Within HSE06 hybrid DFT, an alpha-quartz germania(0001) slab (film thickness 9.5 Å) is found to have a calculated band gap of 5.21 eV. When bulk GeO2 (hexagonal, quartz type, P3121) is measured, the band gap is 6.6 eV.
Within r2SCAN meta-GGA, the (11-20) surface of ScNbC2 (space group R-3m) (9.6 Å film) is found to have a calculated band gap of 0.00 eV.
The (11-20) surface of HfTiCo2Sb2 (space group R3m) (4.2 Å film) was studied in HSE06 hybrid DFT (remark: doubtful: the step to a band edge, which was taken from another method's bands, may not hold here), where its calculated band gap equals 0.77 eV.
Within HSE06@PBE, γ-indium monoselenide (space group R3m, rhombohedral) is found to have a calculated band gap of 0.85 eV. When it is measured, the band gap is 1.26 eV (γ, single crystal, 300 K, direct).
Within DFT (PBE), the (100) surface of InPb4Te5 (space group I4/mmm) (9.0 Å film) is found to have a calculated band gap of 0.00 eV.
PtSnS$_{4}$ (space group P2/m, monoclinic) was studied in HSE06@PBE, where its calculated band gap equals 1.32 eV.
Within DFT (PBE), a thin (110)-oriented layer of Al$_{2}$CoIr (thickness: approx. 8 Å) is found to have a calculated band gap of 0.00 eV.
a MoW$_{2}$Nb$_{2}$(100) slab (space group C2/m, monoclinic) (film thickness 12.9 Å) was studied in DFT (PBE), where its calculated band gap equals 0.00 eV.
Within PBEsol+D3, a SrBaCl$_{4}$(101) slab (space group P4/mmm, tetragonal) (film thickness 16.3 Å) is found to have a calculated band gap of 5.49 eV.
Within optB86b-vdW, an isolated sheet of TaSSe (space group P6$_{3}$mc, hexagonal) (2 monolayers) is found to have a calculated band gap of 0.00 eV. In experiments on bulk TaSSe (phase not stated), the band gap is 0 eV (a metal, no gap).
Within DFT (PBEsol), a rhombohedral lanthanum gallate(11$\bar{2}$0) slab (film thickness 8.3 Å) is found to have a calculated band gap of 2.76 eV. Measurements on bulk LaGaO3 (Pnma) find a band gap of 4.4 eV.
ZrSiTe (zirconium silicon telluride) (space group P4/nmm, tetragonal) was studied in HSE03, where its calculated band gap equals 0.00 eV.
a Sr2PbO4-type cadmium orthostannate(010) slab (film thickness 9.9 Å) was studied in HSE06@PBE, where its calculated band gap equals 2.03 eV.
Within DFT-LDA, a δ-Ni$_{3}$Nb(100) slab (film thickness 8.4 Å) is found to have a calculated band gap of 0.00 eV.
The (010) facet of Li$_{2}$HfO$_{3}$ (lithium hafnate) (space group C2/c, monoclinic) (film thickness 4.5 Å) was studied in HSE06@PBE, where its calculated band gap equals 3.60 eV.
A thin (100)-oriented layer of TaAl$_{3}$ (tantalum trialuminide) (~8 Å thick, outermost Al replaced by Pd) was studied in DFT (PBEsol), where its calculated band gap equals 0.00 eV.
Within DFT (PBE), the (10-10) surface of wurtzite GaN (space group P63mc) (13.8 Å film) is found to have a calculated band gap of 1.65 eV. When bulk GaN (wurtzite, P63mc) is measured, the band gap is 3.5 eV (300 K).
In2CO (space group P-6m2) was studied in DFT-LDA, where its calculated band gap equals 0.00 eV.
Within HSE06@PBE, the (001) surface of KO4Cl (space group Pnma) (10.9 Å film) is found to have a calculated band gap of 7.64 eV. Experimentally, bulk KO4Cl (Pnma) has a band gap of 6.0 eV (approximate value).
HfGeO4 (space group Cmmm) was studied in DFT (PBE), where its calculated band gap equals 1.61 eV.
Within HSE06@PBE, NaLaO$_{2}$ (sodium lanthanum oxide) (space group R$\bar{3}$m, rhombohedral) is found to have a calculated band gap of 5.51 eV.
Within HSE06 hybrid DFT, Sn$_{2}$KAsBr$_{2}$ (space group P$\bar{6}$m2, hexagonal) (remark: doubtful: the step to a band edge, which was taken from another method's bands, may not hold here) is found to have a calculated band gap of 0.00 eV.
Within SCAN, InPd$_{2}$CaSr (space group Cc, monoclinic) is found to have a calculated band gap of 0.00 eV.
Within HSE06@PBE, a Zn$_{3}$S$_{2}$Se(010) slab (space group Imm2, orthorhombic) (film thickness 11.6 Å) is found to have a calculated band gap of 3.10 eV.
a baddeleyite-type hafnia(010) slab (film thickness 10.4 Å) was studied in HSE06@PBE, where its calculated band gap equals 3.29 eV. As measured, bulk HfO2 (monoclinic, P21/c) has a band gap of 6.0 eV (approximate).
a WSiC$_{2}$(11$\bar{2}$0) slab (space group R3m, rhombohedral) (film thickness 4.6 Å) was studied in WC, where its calculated band gap equals 0.00 eV.
Within HSE06 hybrid DFT, the (110) surface of HgTe (space group F-43m) (9.2 Å film) is found to have a calculated band gap of 1.34 eV. Experimentally, bulk HgTe (F-43m) has a band gap of 0.0 eV (300 K).
AlGa$_{4}$P$_{3}$Sb$_{2}$ (space group Cm, monoclinic) was studied in DFT (PBE), where its calculated band gap equals 0.49 eV.
Within WC, Li3Ag3Sn2 (space group Pmm2) is found to have a calculated band gap of 0.00 eV.
Within rev-vdW-DF2, a sheet of In2Sb6Se6Te5S is found to have a calculated band gap of 0.47 eV.
The (10$\bar{1}$1) facet of GeS$_{2}$ (germanium(IV) sulfide) (space group P3$_{2}$21, trigonal) (film thickness 8.0 Å) was studied in HSE06 hybrid DFT, where its calculated band gap equals 1.60 eV. In experiments on bulk GeS2 (phase not stated), the band gap is 3.4 eV.
Within HSE06@PBE, Ca$_{4}$CTeI$_{2}$ (space group C2/m, monoclinic) is found to have a calculated band gap of 1.78 eV.